Calculated properties

When molybdenite (moly disulfide) (space group P6₃/mmc, hexagonal) is calculated with r2SCAN+rVV10, the mean atomic volume is 18.1 Å³/atom. Experimentally, it has a volume of 17.86 Å³/atom (diffraction).
When Ga7AlO12 (space group P-1) is calculated with DD-r2SCANH with spin-orbit coupling, the calculated band-gap energy is 5.78 eV.
We ran r2SCAN+rVV10 on zinc-blende gallium bismide and found that its rigidity modulus is 24 GPa and its Young's modulus E is 61 GPa.
We ran r2SCAN+rVV10 on a Bi₃Pd₂Ca₃(010) slab (space group Cmcm, orthorhombic) and found that its surface energy γ is 0.60 J m-2.
When ilmenite-type VCuO₃ (space group R3̄, rhombohedral) is calculated with r2SCAN, the ρ_calc is 5.47 g/cm3, the energy relative to competing phases is -4 meV atom⁻¹ and the cohesive energy per atom is 5.33 eV/atom.
We ran r2SCAN on a SnAg₃Mg₄(112̄0) slab (space group R3̄m, rhombohedral) and found that its surface energy γ is 0.72 J m-2.
We ran r2SCAN+rVV10 on GeP₄Se₈ (space group F4̄3m, cubic) and found that its mean atomic volume is 23.6 Å³/atom.
We ran DD-r2SCANH on weberite-type TaSm₃O₇ (space group C222₁, orthorhombic) (remark: 4f levels left out) and found that its calculated band-gap energy is 6.05 eV.